Calculations on L12 FeNi3 with MACE-MPA-0 (machine-learned potential) yield a shear modulus (Hill average) of 103.2 GPa, a Young's modulus (Hill average) of 266.5 GPa, an elastic constant C11 of 307.8 GPa, an elastic constant C12 of 164.3 GPa and an elastic constant C44 of 131.7 GPa. In experiments on it, the C11 is 246 GPa (298 K), the C12 is 148 GPa (298 K) and the C44 is 124 GPa (298 K).
With r2SCAN, we obtain for VSn3S8 (P2/m) (-0.8% uniaxial strain along [010]) a computed band gap of 0.00 eV.
Calculations on TiAu (Pm-3m) (on the lattice of TiPd) with AM05 yield a computed band gap of 0.00 eV.
With PBE, we obtain for LaTiTaO6 (Pna21) (-2.25% biaxial strain in the (001) plane, other dimensions held) a computed smallest direct gap of 2.992 eV.
Calculations on cubic Li2S (+2% equibiaxial strain in (001)) with MS2 yield an energy relative to the unstrained cell of 3.239 meV/atom and a mean in-plane stress, positive in tension of 1.949 GPa.
Calculations on L12 PtNi3 (No. 221) with PET-OMat-S (machine-learned potential) yield a formation energy of -0.07 eV per atom.
Calculations on In6P5As (Cm) with PBE yield a mean distance from the In site to its 4 nearest neighbours of 2.680 Å.
With PBE, we obtain for a 2D slab of ordered SnS0.5Se0.5 an electron affinity of 3.21 eV.
With r2SCAN, we obtain for TaZrTi2N4 (C2/m) (on the lattice of HfZrTi2N4) a computed band gap of 0.00 eV.
With r2SCAN, we obtain for HfTiTa2Si8 (Pm) (-3.6% biaxial strain in the (001) plane) a density of states within about 0.4 eV of the Fermi level of 0.369 states/eV per atom, an energy relative to the unstrained cell of 46.17 meV/atom and a mean in-plane stress, positive in tension of -14.17 GPa.
Calculations on Hf1 Pd1 Ru1 Si2 (No. 119) with PET-OMat-S (machine-learned potential) yield a lowest optical phonon at the zone centre (negative if imaginary) of 78.61 cm⁻¹.
With PBEsol, we obtain for Hf1 Hg2 Mg1 Se4 (No. 164) a volume of 25.8 Å³ per atom.
With PBE, we obtain for Ba1 S3 Zr1 (No. 194) a formation energy of -1.80 eV per atom.
Calculations on Co2 Pt1 Ru1 Si8 (No. 160) with PET-OMat-S (machine-learned potential) yield a bulk modulus of 150 GPa.
With PBEsol, we obtain for C3 Hf1 N3 Nb5 (No. 8) a density of states within about 0.4 eV of the Fermi level of 0.358 states/eV per atom.
With PBE, we obtain for C2 Ge1 Mg1 N4 (No. 12) (constrained to the MgSnC2N4 lattice) a mean distance to the nearest neighbour of 1.528 Å and a mean distance from the Ge site to its 6 nearest neighbours of 2.492 Å.
Calculations on Co2Ag3Cu (P2/m) with PBE yield a density of states within about 0.2 eV of the Fermi level of 0.881 states/eV per atom, a spin polarisation near the Fermi level of -66.03 % and a largest spin moment on one atom of 1.746 μB.
Calculations on As1 I3 (No. 148) with HSE06@PBE yield a computed smallest direct gap of 2.925 eV.
Calculations on ordered Zr0.25Ti0.75O2 (No. 115) (external pressure of 16 GPa) with LDA (remark: doubtful) yield a hole mass (harmonic mean over directions) of 1.545 m_e.
Calculations on WS2 (P63/mmc) (+3.6% biaxial strain in the (0001) plane, other dimensions held) with PBE+D3(BJ) yield a lowest optical phonon at the zone centre (negative if imaginary) of 23.85 cm⁻¹, a mean electronic relative permittivity of 11.95 and a long-wavelength refractive index (mean over directions) of 3.457. Experimentally, unstrained WS2 (3R, R3m) has an electronic permittivity of 6.8 (along c, 77 K, derived from reflectance at 0.83 um, liquid-nitrogen temperature). Experimentally, unstrained WS2 (layered, uniaxial, P63/mmc) has a refractive index of 2.44 (at 1550 nm, along c, spectroscopic ellipsometry).
With PBEsol, we obtain for Ge1 Sb2 Te4 (No. 166) (remark: doubtful) a density of states within about 0.2 eV of the Fermi level of 0.321 states/eV per atom.
Calculations on Ca1 Tl3 (No. 221) with PBE yield a computed band gap of 0.00 eV. Measurements on Ca1 Tl3 (Pm-3m) find a band gap of 0 eV (a metal, no gap).
With MACE-MPA-0 (machine-learned potential), we obtain for ordered GeS0.5Te0.5 (No. 6) (+1% equibiaxial strain in (001)) a volume of 25.6 Å³ per atom.
With PBE+U, we obtain for Cd1 O7 V3 (No. 148) a largest spin moment on one atom of 1.000 μB.